With r2SCAN+rVV10, we obtain for SiSe2 (space group P21/c) a volume of 27.1 Å³ per atom. In experiments on SiSe2 (Ibam), the volume is 28.28 Å³/atom (diffraction). Calculations on Al7Ta16SbO48 (space group Fmmm) (no spin) with r2SCAN yield a volume of 10.9 Å³ per atom.